First-principles data

BaPtZn2 (Cmcm) was studied in r2SCAN, where its density equals 8.22 g/cm³, its energy above competing phases equals -2 meV/atom, its cohesive energy equals 3.26 eV/atom and its states at Fermi level equals 0.44 per eV per atom.
Within r2SCAN+rVV10, MnWO4 (P2/c) is found to have a largest atomic moment of 4.05 μB, a magnetisation of 0.00 T and a lead of parallel spins over the best other order of -25 meV per magnetic atom. When it is measured, the ordered moment is 4.6 μB (for Mn, at a low temperature, by neutron powder diffraction, on a polycrystal).